SrMnSb₂ (P4/nmm), (100) face, 4.4-Å-thick slab by DFT-PBEsol (remark: not the ground state) -> surface energy 0.64 J/m2
La₂Pd₄GaAs₃ (P4̄m2) by DFT-PBEsol -> near-Fermi-level density of states (DOS, window half-width ≈ 0.4 eV) 0.468 states/eV per atom
Fe5Co3 (R-3m), Al substituting for Fe (next to 5 Co and 3 Fe), 1 in 20 by DFT (r2SCAN) -> near-Fermi-level density of states (DOS, window half-width ≈ 0.4 eV) 0.359 states/eV per atom, spin polarisation near the Fermi level -18.96 %, M_tot per cell 72.29 μB, largest local magnetic moment (spin contribution) 2.996 μB
BaSr₂Cu (R3m), Sc incorporated on the Sr sublattice (ScSr) (site 1 of 2), on 1 of 14 sublattice sites by DFT (r2SCAN) -> a-axis lattice constant 4.430 Å, unit-cell parameter c 32.18 Å, avg. dopant–NN distance (3 neighbors) 2.650 Å, per-atom volume change ΔV/V_0 -2.998 %
CaRhN (P4₂/mmc), neutral N-site vacancy (VN), simulation box of 24 atoms by r2SCAN+SOC -> near-Fermi-level density of states (DOS, window half-width ≈ 0.4 eV) 0.598 states/eV per atom
PtSSe (R3̄m) by HSE06+D3(BJ) -> calculated largest energy gap near the Fermi level 0.680 eV, calculated energy separation between the highest filled and lowest empty states 0.680 eV
TaVO₅ (Pnma) by r2SCAN+rVV10 (remark: doubtful: it includes the strain energy of another functional's geometry) -> formation energy -2.83 eV/atom
BaPdGa (P6₃/mmc), Sr incorporated on the Ba sublattice (SrBa), doped with 25% strontium by DFT (r2SCAN) -> near-Fermi-level density of states (DOS, window half-width ≈ 0.4 eV) 0.730 states/eV per atom
CdSn₂O₂Br₂ (C2/m), two-dimensional crystal, layer count 2 by DFT (LDA) -> calculated E_g (direct) 1.979 eV
VNiGa₂ (P4/mmm) by DFT (r2SCAN) -> near-Fermi-level density of states (DOS, window half-width ≈ 0.2 eV) 0.493 states/eV per atom, mean Fermi velocity ⟨v_F⟩ 3.711 10⁵ m/s
Sc₄As₂SeS (P2/m), Br incorporated on the S sublattice (BrS), on 1 of 4 sublattice sites by hybrid DFT (HSE06) -> near-Fermi-level density of states (DOS, window half-width ≈ 0.4 eV) 0.346 states/eV per atom
chalcopyrite copper aluminum diselenide (I4̄2d), Ti incorporated on the Cu sublattice (TiCu), on 1 of 10 sublattice sites by DFT (r2SCAN) (remark: doubtful: the moment doesn't fit the electron count, so bands are partly filled on this k-mesh) -> calculated largest energy gap near the Fermi level 0.758 eV, calculated energy separation between the highest filled and lowest empty states 0.000 eV; vs measured: undoped CuAlSe2 (I-42d): band gap 2.61 eV (diffuse reflectance)
NiCu₂ (P3̄m1), (101̄0) face, 10.8-Å-thick slab by hybrid DFT (HSE06) -> E_vac − E_F 4.50 eV
potassium niobate (KNbO₃) (Pm), As incorporated on the Nb sublattice (AsNb), on 1 of 8 sublattice sites by PET-OMat-S+D3(BJ) (machine-learned potential) -> ΔE_sub 5.83 eV
Ba₃ScRu₂O₉ (P3̄m1), La incorporated on the Ba sublattice (LaBa) (site 1 of 2), on 1 of 6 sublattice sites by DFT-PBEsol -> ΔE_sub -1.33 eV
MnCo₂Ge (Fm3̄m), Ni incorporated on the Ge sublattice (NiGe), on 1 of 8 sublattice sites by r2SCAN+rVV10 -> near-Fermi-level density of states (DOS, window half-width ≈ 0.4 eV) 0.440 states/eV per atom, spin polarisation near the Fermi level 35.71 %, M_tot per cell 42.02 μB, largest local magnetic moment (spin contribution) 3.229 μB
Nb₃Rh₇ (C2/m) by SevenNet-0 (machine-learned potential) -> formation energy -0.50 eV/atom
NpCuPO (P4/nmm), neutral Np-site vacancy (VNp), simulation box of 32 atoms by vdW-DF2 -> near-Fermi-level density of states (DOS, window half-width ≈ 0.4 eV) 0.901 states/eV per atom, spin polarisation near the Fermi level 77.86 %, M_tot per cell 18.28 μB, largest local magnetic moment (spin contribution) 2.925 μB
WTiSi2C4 (P3m1), (11-20) surface, 7.9 Å film by r2SCAN+SOC (remark: doubtful: it includes the strain energy of another functional's geometry) -> surface energy 2.20 J/m2
SnZnSSe, In substituting for Zn in a sheet, 1 in 9 by hybrid DFT (HSE06) (remark: doubtful: the k-mesh, or the interpolation on it, may be too coarse) -> EA 4.11 eV
BaSn₃, (0001)-oriented film, around 8 Å in thickness by DFT-PBEsol -> a-axis lattice constant 7.186 Å, mean NN distance 3.184 Å, distance between the outermost atomic planes 5.225 Å
Ba₂Zn₃In₄Sn (P4̄m2), Sr incorporated on the Ba sublattice (SrBa), doped with 10% strontium by DFT (r2SCAN) -> near-Fermi-level density of states (DOS, window half-width ≈ 0.4 eV) 0.374 states/eV per atom
Ta₂Ru₃Si₂ (R3m), neutral Si-site vacancy (VSi) (11-fold site), pure-element reservoirs, 28-atom supercell by hybrid DFT (HSE06) (remark: doubtful: it includes the strain energy of another functional's geometry) -> formation energy 5.88 eV
ruthenium (Ru) (R3̄m), (0001) face, 17.1-Å-thick slab by OFR2 -> near-Fermi-level density of states (DOS, window half-width ≈ 0.2 eV) 1.006 states/eV per atom